We ran r²SCANh on orthorhombic In$_{4}$GaSb$_{3}$P$_{2}$ (space group Imm2) and found that its theoretical band gap is 0.64 eV.
We ran DFT (PBE) on orthorhombic KLaTi$_{2}$O$_{6}$ (space group Amm2) and found that its enthalpy of formation is -3.07 eV/atom.
When W2Al (space group P42/mnm) is calculated with MACE-MPA-0 (machine-learned potential), the K$_{0}$ is 254 GPa.
We ran DFT (PBE) on monoclinic ordered Al$_{0.5}$Sc$_{0.5}$N (space group C2/m) and found that its average volume per atom is 10.1 Å³/atom.
When tetragonal YIn$_{2}$ (space group P4/nmm) is calculated with SevenNet-0 (machine-learned potential), the G$_{H}$ is 7.67 GPa, the aggregate Young's modulus Y (VRH) is 21.91 GPa, the largest normal-mode wavenumber at the simulation cell's Brillouin-zone center is 122.8 1/cm and the isotropic Poisson ratio (VRH) is 0.429.
When alpha-sodium cobalt oxide (+3% uniaxial strain along [1-100]) is calculated with DFT (PBEsol) (remark: doubtful), the theoretical band gap is 0.70 eV.
We ran r²SCAN+rVV10 on tetragonal SrMn$_{2}$BiO$_{6}$ (space group I4mm) and found that its theoretical band gap is 0.00 eV.
We ran PBE+U on Eu2SmCo3In (space group Cmcm) and found that its average volume per atom is 22.9 Å³/atom.
We ran r2SCAN meta-GGA on orthorhombic ordered Ta$_{0.5}$Nb$_{0.5}$P (space group Imm2) and found that its G$_{H}$ is 112.5 GPa, its aggregate Young's modulus Y (VRH) is 285.2 GPa, its isotropic Poisson ratio (VRH) is 0.267, its isotropic aggregate V$_{P}$ is 6.348 km s⁻¹, its shear sound speed (polycrystalline) is 3.577 km s⁻¹ and its θ$_{D}$ from elastic constants is 471.6 K.
When monoclinic Ga$_{5}$AlP$_{6}$ (space group Cm) (+1% biaxial strain in the (001) plane) is calculated with GLLB-SC, the hole effective mass m$_{h}$* harmonically averaged over directions is 0.262 mₑ.
When rhombohedral Rb$_{2}$Fe$_{3}$SnF$_{12}$ (space group R$\bar{3}$m) is calculated with PBE+U, the unit-cell edge length a is 7.486 Å and the unit-cell parameter c is 19.70 Å.
We ran rev-vdW-DF2 on cubic ruthenium tetroxide (RuO$_{4}$) (space group P$\bar{4}$3n) (at 2 GPa) and found that its average volume per atom is 13.7 Å³/atom.
We ran MEAM (force field) on trigonal Pt$_{2}$Al$_{3}$ (space group P$\bar{3}$m1) (remark: without LO-TO splitting) and found that its highest Γ-point phonon frequency is 457 1/cm.
When cubic SrMgGe (space group F$\bar{4}$3m) is calculated with DFT-LDA, the G$_{H}$ is 21.86 GPa, the aggregate Young's modulus Y (VRH) is 55.91 GPa, the c$_{11}$ is 92.06 GPa, the c$_{12}$ is 17.13 GPa and the c$_{44}$ is 15.00 GPa.
We ran DFT (PBE) on hexagonal TiWN$_{2}$ (space group P$\bar{6}$m2) (on the lattice of HfWN2) and found that its average nearest-neighbour interatomic distance is 2.221 Å and its average nearest-neighbor distance at the 6-coordinate Ti site is 2.322 Å.
We ran r2SCAN meta-GGA on monoclinic Fe$_{3}$CoMn$_{3}$ (space group Cm) (-0.5% biaxial strain in the (100) plane) (remark: doubtful) and found that its density of states N(E) averaged over approximately E$_{F}$ ± 0.2 eV is 1.451 states/eV per atom, its energy relative to the unstrained structure is 0.719 meV per atom and its mean in-plane stress (negative in compression) is -2.324 GPa.
When orthorhombic La$_{2}$YAl$_{3}$O$_{9}$ (space group Cmmm) (at 3 GPa) is calculated with DFT (PBEsol), the average volume per atom is 10.3 Å³/atom.
When fluorite calcium fluoride (-1.2% biaxial strain in the (001) plane) is calculated with DFT (PBEsol), the average volume per atom is 13.0 Å³/atom. When unstrained CaF2 (Fm-3m) is measured, the volume is 13.50 Å³/atom (100 K, diffraction).
When rhombohedral PbSiC$_{2}$ (space group R3m) (-2% biaxial strain in the (0001) plane) is calculated with DFT (PBE), the perpendicular strain ε$_{⊥}$ along the (0001) normal is 0.673 %.
We ran DFT (PBE) on La4CdOS6 (space group P63mc) and found that its enthalpy of formation is -2.12 eV/atom.
When gallium arsenide (GaAs) is calculated with PET-OMAD-S (machine-learned potential), the average volume per atom is 22.7 Å³/atom. In experiments on it, the volume is 22.59 Å³/atom (diffraction).
We ran DFT (PBE) on an atomically thin sheet of copper(II) chloride (CuCl$_{2}$) (remark: doubtful) and found that its ionization energy is 6.60 eV.
We ran r²SCAN+rVV10 on orthorhombic Ta$_{2}$MoSe$_{8}$ (space group Cmmm) and found that its density of states N(E) averaged over approximately E$_{F}$ ± 0.4 eV is 0.551 states/eV per atom.
We ran DFT-LDA on cubic TiNiSb (space group F$\bar{4}$3m) and found that its density of states N(E) averaged over approximately E$_{F}$ ± 0.2 eV is 1.054 states/eV per atom and its ⟨v$_{F}$⟩ is 2.548 10⁵ m/s.
We ran LAK on trigonal copper aluminum oxide (CuAlO$_{2}$) (space group P3m1) (remark: doubtful: it includes the strain energy of another functional's geometry) and found that its enthalpy of formation is -1.90 eV/atom.
When rhombohedral Ti$_{7}$C$_{3}$N$_{4}$ (space group R3m) (-0.75% biaxial strain in the (11-20) plane) is calculated with r2SCAN meta-GGA, the average volume per atom is 9.7 Å³/atom.
When an atomically thin sheet of gallium selenide (GaSe) (+1.6% biaxial strain in its plane) is calculated with PBE0@PBE, the theoretical minimum direct energy gap is 3.343 eV.
We ran DFT (PBEsol) on monoclinic ordered PbS$_{0.75}$Te$_{0.25}$ (space group Cm) and found that its effective mass of electrons is 0.44 mₑ.
We ran DFT (PBEsol) on orthorhombic PZT 50/50 (Pb$_{2}$ZrTiO$_{6}$) (space group Amm2) (+2% uniaxial strain along [100]) (remark: doubtful) and found that its effective mass of electrons is 0.46 mₑ.
We ran r2SCAN meta-GGA on tetragonal ordered Si$_{0.75}$Sn$_{0.25}$ (space group P$\bar{4}$m2) and found that its c$_{33}$ is 133.2 GPa, its c$_{44}$ is 62.46 GPa, its isotropic Poisson ratio (VRH) is 0.230, its hardness (Vickers, empirical estimate) is 7.832 GPa, its isotropic aggregate V$_{P}$ is 6.419 km s⁻¹ and its shear sound speed (polycrystalline) is 3.801 km s⁻¹.
When Sc4AlInN6 (space group C2/m) (+0.5% uniaxial strain along [010]) is calculated with DFT (PBEsol), the theoretical minimum direct energy gap is 1.565 eV.
When monoclinic LiPSe$_{2}$ (space group Cc) (on the lattice of LiAsSe2) is calculated with DFT (PBE), the average nearest-neighbour interatomic distance is 2.400 Å and the average nearest-neighbor distance at the 3-coordinate P site is 2.329 Å.